Simulation summary

formula	space group	case	measured	theory	remark	result
Pt₂NiPdSe₈ (platinum nickel palladium selenide)	P-1	-	-	SG4	-	density of states within about 0.4 eV of the Fermi level 0.383 states/eV per atom
Nb₃SnO₈ (niobium tin oxide)	P2	-	-	DFT-PBEsol	-	density of states within about 0.4 eV of the Fermi level 0.388 states/eV per atom
CuP₂VS₆	P2/c	-	-	r2SCAN+D3(BJ)	not the ground state	density of states within about 0.4 eV of the Fermi level 0.466 states/eV per atom; spin polarisation near the Fermi level 61.33 %; largest spin moment on one atom 2.105 μB
In₂TiN₃ (indium titanium nitride)	Cmmm	-	-	r2SCAN+SOC	-	density of states within about 0.4 eV of the Fermi level 0.336 states/eV per atom
NiCo intermetallic	Pmma	at 9 GPa	NiCo (alloy, Fm-3m) at ambient pressure: ordered moment 1.8 μB (for Co, neutron diffuse scattering)	DFT-r2SCAN	-	density of states within about 0.4 eV of the Fermi level 0.763 states/eV per atom; spin polarisation near the Fermi level -65.96 %; largest spin moment on one atom 1.982 μB
Sc4TeS2	Cmcm	-	-	DFT-PBEsol	-	density of states within about 0.4 eV of the Fermi level 0.598 states/eV per atom
Sr2YO3	P-3m1	P-3m1 order with 33% unlike pairs	-	WC	-	density of states within about 0.4 eV of the Fermi level 0.236 states/eV per atom
ZrNbCAs	P-3m1	ordered P-3m1 structure with 10% unlike-atom pairs	-	DFT (LDA)	-	density of states within about 0.4 eV of the Fermi level 0.228 states/eV per atom